Calculated properties

Nb1 Si4 Ti2 V1 in Pmmm, #47 (-1.5% biaxial strain in the (010) plane) was studied in HSE06, where its calculated bandgap equals 0.00 eV.
MnCu4Cd5 in P4/mmm was studied in PET-OMat-S (machine-learned potential), where its single-crystal elastic constant C44 equals 58.32 GPa, its isotropic Poisson ratio (VRH) equals 0.365, its longitudinal wave velocity of the polycrystalline aggregate equals 3.596 km/s, its polycrystalline transverse sound velocity equals 1.656 km/s and its Debye temperature from elastic wave velocities equals 217.7 K.
Within PBEsol, BaMgCdGa2 in F222 (on the lattice of BaMgZnGa2) is found to have an electronic density of states near the Fermi level (within about 0.4 eV) of 0.444 states/eV per atom.
CuIn6Sb2 in P-62m (P-62m order with 42% unlike pairs) was studied in r2SCAN, where its electronic density of states near the Fermi level (within about 0.4 eV) equals 0.429 states/eV per atom and its E − E(P$\bar{6}$2m order, 50% unlike pairs) equals 49.33 meV/atom.
Within PBEsol, HfZr2TiN4 in Fmmm is found to have an average volume per atom of 11.1 Å3/atom.
Within PBEsol, Cs1 Ga1 Se2 in C2/c, #15 (remark: doubtful: two programs disagree under PBEsol) is found to have a conduction-band effective mass of 0.62 m0.
LiYNiSn in F-43m was studied in PBEsol+DMFT, where its largest long-lived d-shell local moment in the paramagnetic state equals 0.022 Bohr magnetons and its instantaneous d-shell moment (maximum over sites) equals 0.982 Bohr magnetons.
Within PBEsol, Ag2 Cu1 Fr3 P2 in C2/m, #12 is found to have a ΔE$_f$ of -0.25 eV per atom.
Within r2SCAN, Co4 Ta5 W1 in P4/mmm, #123 (at 3 GPa) is found to have an electronic density of states near the Fermi level (within about 0.2 eV) of 1.025 states/eV per atom.
α-lithium nitride was studied in PET-OMat-S (machine-learned potential), where its average volume per atom equals 11.1 Å3/atom. Measurements on Li3N (P6/mmm) find a volume of 11.36 Å³/atom (diffraction).
C$_6$H$_{22}$Br$_4$N$_2$Sn in P$\bar{1}$, #2 (at 1 GPa) was studied in r2SCAN+D3(BJ), where its longest N bond length in the first coordination shell equals 1.035 angstrom and its ΔV/V$_0$ equals -6.345 %.
Ag2 Ge1 Hg1 O1 S1 Te2 in P1, #1 (-1% biaxial strain in the (001) plane) was studied in r2SCAN (remark: doubtful: it relaxed to a cell whose proportions differ from the given one's by over 8%), where its E(ε) − E(0) equals 0.725 meV/atom and its average in-plane stress (tensile positive) equals -0.400 GPa.